Q: What does DFT-r2SCAN give for Lu1 Pd2 (P6₄22)?
A: The volume is 17.8 Å³ per atom.

Task: estimate the DFT-r2SCAN result for ordered Hf₀.₅Zr₀.₅Pd₃ (R-3m).
Answer: volume 15.9 Å³ per atom

Task: estimate the r2SCAN+U result for Ni1 O5 Si1 Ti1 (C2/m).
Answer: volume 11.9 Å³ per atom

Task: estimate the DFT-r2SCAN result for Be1 O4 Y2 (Pnma).
Answer: volume 13.0 Å³ per atom
Measurements on Be1 O4 Y2 (Pnma) find a volume of 12.98 Å³/atom (diffraction).

Task: estimate the DFT-r2SCAN result for In1 O6 Rh1 V1 (P-1).
Answer: volume 13.0 Å³ per atom

Q: What does DFT-r2SCAN give for Hf3WN6 (R3)?
A: The volume is 12.3 Å³ per atom.

Task: estimate the r2SCAN+rVV10 result for Mg1 Ru2 Te5 (Pnnm).
Answer: volume 23.5 Å³ per atom

Task: estimate the r2SCAN+rVV10 result for Ge2 O7 W1 (P-1).
Answer: volume 11.1 Å³ per atom

Q: What does r2SCAN+U give for Fe3 K2 O4 (Ibam)?
A: The volume is 14.8 Å³ per atom.

Task: estimate the DFT-r2SCAN result for ordered In₀.₂₅Ga₀.₇₅N (Cm).
Answer: volume 12.3 Å³ per atom

Task: estimate the DFT-r2SCAN result for Fe10 Nb3 Sn5 Ti2 (I4/mmm).
Answer: volume 14.7 Å³ per atom

Task: estimate the DFT-r2SCAN result for Al1 Au3 O4 (P-1).
Answer: volume 12.9 Å³ per atom

Task: estimate the r2SCAN+rVV10 result for Ni1 Te5 Zn3 (P1).
Answer: volume 27.0 Å³ per atom

Task: estimate the DFT-r2SCAN result for Ba1 Hf5 Sn3 (Immm).
Answer: volume 25.2 Å³ per atom

Task: estimate the DFT-r2SCAN result for ordered Rb₀.₅KNa₀.₅RuO₄ (P2₁/c).
Answer: volume 15.4 Å³ per atom

Q: What does r2SCAN+rVV10 give for As2 Ca5 Li2 S3 (R-3m)?
A: The volume is 21.7 Å³ per atom.